## ilmenite NiTiO3 (R-3), (0001) surface, 18.1 Å film
PBEsol results
remark: not the ground state
work function: 6.7 eV

## KAlMo$_{2}$O$_{8}$ (P$\bar{3}$m1, #164)
r2SCAN results
theoretical band gap: 4.3 eV

## MoS$_{2}$, 2D slab
PBE0@PBE results
ionization potential: 6.4 eV

## PdTeSe (11$\bar{2}$0) surface (P3m1, #156), film thickness 5.9 Å
PBEsol results
work function: 5.0 eV

## FeB-type TiSi (Pnma), (001) surface, 12.4 Å film
PBE results
work function: 4.1 eV

## GeTiO$_{3}$ (R$\bar{3}$, #148), 2D slab, 2 monolayers
PBEsol results
theoretical band gap: 1.4 eV

## BiSeI (Pnma, #62)
r2SCAN results
volume: 35 Å³ per atom
measured: volume = 32.34 Å³/atom (293 K, diffraction)

## Ge$_{2}$Sb$_{2}$Te$_{5}$ (Cm, #8), neutral V$_{\mathrm{Te}}$ (site 3 of 5), 36-atom host supercell, chemical potentials taken from the elemental phases
PBE results
remark: doubtful
formation energy: 1.2 eV

## Rb$_{2}$SbCl$_{6}$ (1 1 1) surface (Fm$\bar{3}$m, #225), film thickness 5.8 Å
PBEsol results
work function: 5.2 eV

## In$_{7}$Sb$_{7}$S$_{7}$P$_{2}$Te$_{12}$ (P1, #1), two solute atoms near each other
r2SCAN+D3(BJ) results
shortest distance between the two P atoms: 4.380 Å

## low-temperature Ni$_{3}$Sn$_{2}$ (0 0 1) surface, film thickness 4.1 Å
PW91 results
remark: doubtful: it includes the strain energy of another functional's geometry
surface energy: 1.3 J/m²

## MgHgZn2O4 (P3m1), (11-20) surface, 8.4 Å film
PBE results
electron affinity: 4.9 eV

## orthorhombic tridymite (SiO$_{2}$) (C222$_{1}$, #20), (1 1 0) surface plane, film thickness 4.4 Å
LDA results
electron affinity: 3.4 eV
measured: SiO2 (phase not stated): electron affinity = 0.9 eV

## ScAlO$_{3}$ (R$\bar{3}$, #148), neutral V$_{\mathrm{Al}}$, supercell size: 40 atoms
LDA results
mean outward shift of the defect site's first shell of neighbours: 0.218 Å
largest shift of a host atom: 0.266 Å

## PbSnSSe (R3m), neutral Se vacancy, 28-atom cell
r2SCAN results
theoretical widest gap near the Fermi level: 0.266 eV
theoretical gap between filled and empty levels: 0.000 eV

## AlN (P$\bar{6}$m2, #187), 2D slab, 1 layer thick
HSE06@PBE results
electron affinity: 2.2 eV
measured: AlN (P63mc): electron affinity = 1.9 eV

## KNaTeO₃ (#143)
HSE06 results
theoretical band gap: 4.7 eV

## LiAlPI (R3m), (11-20) surface, 4.2 Å film
LDA results
remark: doubtful: the cells may differ in a second way, such as a distortion that only some of them made, so their differences needn't come from the stated change
mean distance to the nearest neighbour: 2.381 Å
distance between the film's outermost nuclei: 4.587 Å
shortest distance between two atoms: 2.237 Å

## LiAg$_{2}$ (P2/m, #10)
PBE+D3 results
volume: 16 Å³ per atom

## Al$_{2}$GaP$_{2}$As (11$\bar{2}$0) surface (P3m1, #156), film thickness 5.9 Å
PBEsol+D3(BJ) results
remark: doubtful: it includes the strain energy of another functional's geometry
surface energy: 1.2 J/m²

## MoP (P3m1, #156), Te$_{\mathrm{P}}$, 1 of 18 replaced
PBE results
lattice constant a: 3.268 Å
lattice constant c: 3.212 Å
mean distance from the doped site to its 6 nearest neighbours: 2.609 Å
change in volume per atom: 2.211 %

## Ga$_{2}$TeSe (P6$_{3}$mc, #186), 2D slab, 4 monolayers
PBE+D3(BJ) results
remark: doubtful
ionization potential: 4.2 eV

## Mg$_{3}$Zn$_{3}$SSe$_{5}$ (0 1 0) surface (Cm, #8), film thickness 6.2 Å
PBE results
surface energy: 0.4 J/m²

## Mo$_{4}$SeTe$_{7}$ (P3m1, #156), neutral Mo$_{\mathrm{Te}}$ (site 5 of 7), 36-atom host supercell, chemical potentials taken from the elemental phases
rev-vdW-DF2 results
formation energy: 3.9 eV